DFT results

Crystal & Symmetry & Case & Functional & Remark & Result & measured \\
\hline
trigonal Ni2Cu & P-3m1 & - & SevenNet-l3i5 (machine-learned potential) & - & formation energy 0.02 eV/atom & - \\
tetragonal Rb2CuAuC4 & P4/mmm & 1/1 SL & r2SCAN+D3(BJ) & - & hole effective mass (harmonic mean over directions) 0.863 mₑ & - \\
Au3PdIn & P3m1 & - & LDA & - & N(E) within ~0.4 eV of E_F 0.356 states/eV per atom & - \\
cubic SrTiO3 & Pm-3m & - & GGA-PBEsol & - & E_onset (α = 10 μm⁻¹) 2.670 eV; real refractive index (589 nm) 2.751; imaginary part of the refractive index at 589 nm 0.011; real refractive index (193 nm) 1.931 & refractive index = 2.38 (cubic, at 656.3 nm) \\
trigonal MgYAu2Zn2 & P-3m1 & - & LAK & - & N(E) within ~0.4 eV of E_F 0.424 states/eV per atom & - \\
PbAt2 & - & 2D sheet & HISS+SOC & - & IP 5.89 eV & - \\
tetragonal PdPtAuZn & P4/mmm & 1/1 SL & HSE & - & V/N 15.4 Å³ per atom & - \\
rock-salt indium antimonide & - & - & vdW-DF-cx & - & V/N 28.2 Å³ per atom & InSb (F-43m): volume = 33.85 Å³/atom (diffraction) \\
tetragonal MnFeNi4GaSi & P4mm & 2/2 SL & r²SCAN & doubtful: it relaxed to a cell whose proportions differ from the given one's by over 8% & calculated E_gap 0.00 eV & - \\
monoclinic Ti2SiGe & P21/c & 2/2 SL & r²SCAN & - & V/N 15.3 Å³ per atom & - \\
orthorhombic TiMo & Pmmm & 1/1 SL & LDA & - & N(E) within ~0.4 eV of E_F 1.256 states/eV per atom & - \\
cubic perovskite calcium zirconate & - & - & r²SCAN & - & V/N 13.9 Å³ per atom & volume = 12.99 Å³/atom (diffraction) \\
chalcopyrite cadmium silicon arsenide & I-42d & - & SevenNet-l3i5+D3(BJ) (machine-learned potential) & - & formation energy -0.09 eV/atom & formation enthalpy = -74.5 kJ/mol, or -0.193 eV/atom \\
monoclinic VCrB2 & C2/m & 2/2 SL & PET-OMat-S (machine-learned potential) & - & formation energy -0.69 eV/atom & - \\
Ti4CdAu & P4/mmm & 1 + 1 superlattice & GGA-PBEsol & - & B_0 118 GPa & - \\
MgZnC & P4/nmm & 3 + 3 superlattice & GGA-PBEsol & - & formation energy 0.47 eV/atom & - \\